## tetragonal Al3 Ca2 Mg1 Pt4 (P-4m2)
r2SCAN results
volume: 18.9 Å³/atom

## W8Pt (I4/mmm)
HSE06 results
volume: 15.8 Å³/atom

## tetragonal Ge2 Ti1 V2 (P4/mbm)
PET-MAD-S 1.6 (machine-learned potential) results
volume: 14.6 Å³/atom

## orthorhombic Ag2 Cd1 Se3 Sn1 Te1 (Amm2)
PBEsol results
volume: 28.7 Å³/atom

## tetragonal ordered Sr2Zn0.5Cd0.5 (P4/nmm)
PET-MAD-S 1.6 (machine-learned potential) results
volume: 39.1 Å³/atom

## TiTaCo2Al4 (Pmm2)
r2SCAN results
volume: 14.0 Å³/atom

## trigonal ordered NbSe0.75S1.25 (P3m1)
r2SCAN+D3(BJ) results
volume: 20.3 Å³/atom

## cubic Bi1 Ca1 Cu1 (F-43m)
PBEsol results
volume: 23.7 Å³/atom

## tetragonal Al1 K1 Se2 (I-42d)
PBEsol results
volume: 28.1 Å³/atom

## orthorhombic Li4 Pd1 (Immm)
BEEF-vdW results
volume: 16.1 Å³/atom

## rhombohedral Bi1 Li2 Se6 Ta1 (R-3)
r2SCAN results
volume: 23.7 Å³/atom

## tetragonal ordered Sn0.5Ge0.5AuP2 (I-42m)
r2SCAN results
volume: 21.9 Å³/atom

## CsCl-type NiMn, +1% (001) biaxial strain
PBEsol results
volume: 11.8 Å³/atom
measured: unstrained NiMn (Pm-3m): volume = 13.23 Å³/atom (diffraction)

## Sn4Zn2Se5Te (P3m1)
PBEsol results
volume: 31.3 Å³/atom

## La3AsOS2 (C2/m)
PBEsol results
volume: 24.3 Å³/atom

## AgC5N6H3 (P21/c), +1.2% uniaxial strain along [001]
MS0 results
volume: 11.2 Å³/atom
measured: unstrained AgC5N6H3 (P21/c): volume = 10.72 Å³/atom (273 K, diffraction)

## tetragonal Ga2 Ir1 Ni2 Pt1 Ti2 (P-4m2)
PET-OMat-S (machine-learned potential) results
volume: 14.1 Å³/atom

## Hf2TaWS8 (P3m1)
r2SCAN+rVV10 results
volume: 20.4 Å³/atom

## tetragonal Pd4 Ru1 Sc5 (P4/mmm)
r2SCAN+rVV10 results
volume: 17.3 Å³/atom

## Co4PtNi4 (I4/mmm), -1.2% uniaxial strain along [100]
SevenNet-l3i5 (machine-learned potential) results
volume: 11.4 Å³/atom

## triclinic O8 P2 Zn3 (P-1)
PBEsol results
volume: 11.2 Å³/atom
measured: O8 P2 Zn3 (C2/c): volume = 12.80 Å³/atom (diffraction)

## hexagonal Al3 Mn1 Ni2 Y3 (P-62m), -2.25% (0001) biaxial strain
MACE-MPA-0 (machine-learned potential) results
volume: 18.7 Å³/atom

## cubic lead monosulfide (PbS) (Pm-3m), P = 1.5 GPa
r2SCAN+D3(BJ) results
volume: 23.0 Å³/atom
measured: PbS (Fm-3m) at ambient pressure: volume = 25.91 Å³/atom (150 K, diffraction)

## monoclinic Sc1 Se3 Y1 (P21/m)
SevenNet-l3i5 (machine-learned potential) results
volume: 27.3 Å³/atom

## orthorhombic ordered Ru2Si0.5Ge0.5 (Pmn21)
r2SCAN results
volume: 13.4 Å³/atom

## hexagonal Bi2 Fe1 Y6 (P-62m)
HSE06 results
volume: 28.8 Å³/atom

## rhombohedral dialuminum tritelluride (Al2Te3) (R-3c)
PET-MAD-S 1.6 (machine-learned potential) results
volume: 27.2 Å³/atom

## kesterite-type Cu2ZnGeTe4, +1% uniaxial deformation along [001]
PBEsol+D3(BJ)+U results
volume: 25.5 Å³/atom

## tetragonal Ga1 Mn2 Ta1 (P4/mmm), +2.4% (001) biaxial strain
r2SCAN results
remark: doubtful: it relaxed to a cell whose proportions differ from the given one's by over 8%
volume: 14.3 Å³/atom

## Sc4Ag2LiAl (R-3m)
r2SCAN+SOC results
volume: 20.0 Å³/atom

## spinel ZnGa2O4 (Fd-3m), +0.5% biaxial strain in the (001) plane
r2SCAN results
volume: 10.4 Å³/atom

## rhombohedral Bi1 Fe2 Nb1 O6 (R3)
r2SCAN+rVV10 results
volume: 11.8 Å³/atom